Computed values

HSEsol run on rhombohedral Al2Mo3W2 (space group R-3m, rhombohedral) finished: D(E) averaged from about 0.4 eV below to about 0.4 eV above E_F = 0.547 states/eV per atom, enthalpy of mixing ΔH_mix from the R-3m end members Al2W5 and Al2Mo5 = -39.11 meV/atom
PBEsol+DMFT run on corundum-type vanadium trioxide finished: maximum dynamically screened moment of a d shell in the paramagnetic state = 1.617 Bohr magnetons, largest equal-time local magnetic moment of any d shell = 2.059 Bohr magnetons, mass enhancement m*/m = 4.831
DFT-LDA run on trigonal HfNb2VN4 (space group P3m1, trigonal), neutral Nb monovacancy (site 1 of 2), periodic cell with 32 atoms finished: D(E) averaged from about 0.4 eV below to about 0.4 eV above E_F = 0.391 states/eV per atom
DFT (r2SCAN) run on monoclinic Ti3Rh2Pt2 (space group C2/m, monoclinic), (001) facet, 12.6 Å thick layer finished: E_surf = 2.04 J/m^2
DFT-LDA run on tetragonal Cd2STe (space group I-42d, tetragonal) (remark: doubtful: it includes the strain energy of another functional's geometry) finished: formation energy per atom = -0.48 eV/atom
sX-LDA run on monoclinic copper antimony disulfide (space group C2/c, monoclinic), (110) facet, 14.7 Å thick layer finished: calculated direct band gap = 0.869 eV [experiment: bulk CuSbS2 (Pnma): smallest direct gap 1.45 eV (powder, diffuse reflectance)]
DFT (r2SCAN) run on CsO4Br (space group I41/amd), (001) surface, 18.5 Å film finished: valence band maximum below the vacuum level = 7.65 eV
DFT (r2SCAN) run on tetragonal Ti3Ru2Cu (space group P4/mmm, tetragonal), Pd at the Cu position, 1/4 substitution finished: substitution energy = -0.92 eV
DFT (PBEsol) run on InPO4 (space group I41/amd), Ge substituting for In, 1 in 6 (remark: doubtful) finished: total spin moment per cell = 0.111 Bohr magnetons, max. atomic spin moment m_s = 0.034 Bohr magnetons
rev-vdW-DF2 run on Hg4TeSO8 (space group P2), sheet, 2 layers (remark: doubtful) finished: EA = 6.68 eV
SOGGA run on K2TaNbO6 (space group Cm), neutral K vacancy (site 1 of 2), 30-atom cell, from the pure elements (remark: doubtful: it includes the strain energy of another functional's geometry) finished: ΔE_f = 4.47 eV
hybrid DFT (HSE06) run on rhombohedral Zn2Cr3GaSe8 (space group R-3m, rhombohedral), neutral Se monovacancy (next to 2 Cr, 1 Ga and 1 Zn), periodic cell with 28 atoms (remark: not the ground state; doubtful: the moment doesn't fit the electron count, so bands are partly filled on this k-mesh) finished: calculated max. energy gap near E_F = 0.249 eV, calculated HOMO-LUMO energy gap ΔE_HL = 0.000 eV, total spin moment per cell = 19.75 Bohr magnetons, max. atomic spin moment m_s = 3.596 Bohr magnetons
DFT (PBEsol) run on RuSeTe (space group P213), (001) surface, 6.2 Å film finished: E_surf = 1.05 J/m^2
r2SCAN+D3(BJ)-ATM run on monoclinic Sr2PdGe2 (space group C2/m, monoclinic), neutral Sr monovacancy (11-fold site), periodic cell with 30 atoms finished: D(E) averaged from about 0.4 eV below to about 0.4 eV above E_F = 0.491 states/eV per atom
PET-OMat-S+D3(BJ) (machine-learned potential) run on monoclinic TaIrO4 (space group C2/m, monoclinic) finished: volume per atom = 13.4 Å³/atom
DFT (r2SCAN) run on tetragonal WPd4 (space group I4/m, tetragonal), (001) facet, 7.6 Å thick layer finished: average distance from each atom to its closest neighbor = 2.622 Å, separation of the film's two opposite outermost atomic planes = 5.832 Å, minimum interatomic distance = 2.549 Å
DFT (r2SCAN) run on rhombohedral Mg4RhPd2Ag (space group R-3m, rhombohedral), neutral Rh monovacancy, 32-atom cell, μ_i = μ_i(pure element) finished: ΔE_f = 0.99 eV
hybrid DFT (HSE06) run on PdAg4Sn, (100)-cut slab, thickness: approx. 9 Å, indexing: ordered cell, substitution: Cu for outermost Ag finished: calculated band-gap energy = 0.00 eV
DFT (PBEsol) run on monoclinic IrPtGe2 (space group P21/m, monoclinic), neutral Ge monovacancy (6-fold site), periodic cell with 32 atoms finished: D(E) averaged from about 0.4 eV below to about 0.4 eV above E_F = 0.346 states/eV per atom
r2SCAN+SOC run on hexagonal Sc4C2SbTe (space group P-6m2, hexagonal), (11-20) facet, 6.9 Å thick layer (remark: doubtful: it includes the strain energy of another functional's geometry) finished: E_surf = 1.10 J/m^2
r2SCAN+D3(BJ)-ATM run on tetragonal indium(III) phosphide (space group P42/mnm, tetragonal), (100) facet, 7.2 Å thick layer finished: calculated direct band gap = 1.567 eV [experiment: bulk InP (zinc-blende, F-43m): band gap 1.29 eV]
DFT (PBEsol) run on rhombohedral silver indium diselenide (space group R-3m, rhombohedral), Sr at the In position, 1/7 substitution finished: D(E) averaged from about 0.4 eV below to about 0.4 eV above E_F = 0.380 states/eV per atom
DFT (PBEsol) run on SrAuP (space group Immm), (100) surface, 8.6 Å film finished: calculated band-gap energy = 0.25 eV
MACE-MPA-0 (machine-learned potential) run on rhombohedral AuGaS2 (space group R-3m, rhombohedral), O at the S position, 1/14 substitution finished: substitution energy = -1.14 eV
rVV10 run on triclinic TaMo3Se6Te2 (space group P1, triclinic), neutral Se monovacancy (site 5 of 6), periodic cell with 24 atoms finished: D(E) averaged from about 0.4 eV below to about 0.4 eV above E_F = 0.192 states/eV per atom
hybrid DFT (HSE06) run on KNa2PO3S (space group Cm), neutral S vacancy, 32-atom cell, from the pure elements (remark: doubtful: it includes the strain energy of another functional's geometry) finished: ΔE_f = 3.19 eV
DFT (r2SCAN) run on rhombohedral InAl3Sb4 (space group R3m, rhombohedral), (11-20) facet, 8.8 Å thick layer finished: calculated band-gap energy = 1.05 eV
N12 run on orthorhombic Mg5VRh6 (space group Cmmm, orthorhombic), (010) facet, 6.5 Å thick layer finished: work function Φ = 3.88 eV
hybrid DFT (HSE06) run on monoclinic Ca2La2Ag8Si7Ge (space group Cm, monoclinic), intermediate pair finished: D(E) averaged from about 0.4 eV below to about 0.4 eV above E_F = 0.228 states/eV per atom
r2SCAN+rVV10 run on tetragonal CrPd2Au (space group P4/mmm, tetragonal) finished: D(E) averaged from about 0.4 eV below to about 0.4 eV above E_F = 0.860 states/eV per atom, spin polarisation of the electronic states near the Fermi level = 58.53 %, max. atomic spin moment m_s = 3.630 Bohr magnetons
rev-vdW-DF2 run on NbW3Mo (space group Fmm2), (010) surface, 9.0 Å film finished: work function Φ = 4.97 eV
DFT-LDA run on rhombohedral antimony, substitutional Cu atom, 1/32 substitution finished: D(E) averaged from about 0.4 eV below to about 0.4 eV above E_F = 0.322 states/eV per atom